First-principles data

[revTPSS] Ag2CdPbTe4 in I-42m (remark: doubtful: it includes the strain energy of another functional's geometry): enthalpy of formation = 0.0 eV atom⁻¹
[mBEEF] Cs2LiInI4 in P2/m (remark: doubtful: it relaxed to a cell whose proportions differ from the given one's by over 8%): enthalpy of formation = -1.4 eV atom⁻¹
[HSE06+D3(BJ)] ZrSnPt3Se10 in P3m1: enthalpy of formation = -0.7 eV atom⁻¹
[r2SCAN+D3(BJ)] BaSrTe2O8 in R-3: enthalpy of formation = -1.8 eV atom⁻¹
[r2SCAN+rVV10] LaPd2Ag3 in P6/mmm: enthalpy of formation = -0.4 eV atom⁻¹
[BEEF-vdW] HfMo3S6Te2 in P3m1: enthalpy of formation = -0.8 eV atom⁻¹
[rev-vdW-DF2] SiSe2 in Pa-3: enthalpy of formation = 0.0 eV atom⁻¹ [observed: SiSe2 (Ibam): formation enthalpy = -0.61 eV/atom (298 K, thermochemical tables)]
[DFT (LDA)] Sc4CB in P2/m (remark: doubtful: it includes the strain energy of another functional's geometry): enthalpy of formation = -0.2 eV atom⁻¹
[DFT (LDA)] Rb2Ca2PAs in P4mm: enthalpy of formation = -0.9 eV atom⁻¹
[DFT-HSE06] MoSn2S6 in R-3 (remark: doubtful: it includes the strain energy of another functional's geometry): enthalpy of formation = -0.4 eV atom⁻¹
[DFT-PBEsol] Nb2TiCN2 in I4/mmm: enthalpy of formation = -1.2 eV atom⁻¹
[OFR2] TaRh2Cu in Pmmm: enthalpy of formation = -0.4 eV atom⁻¹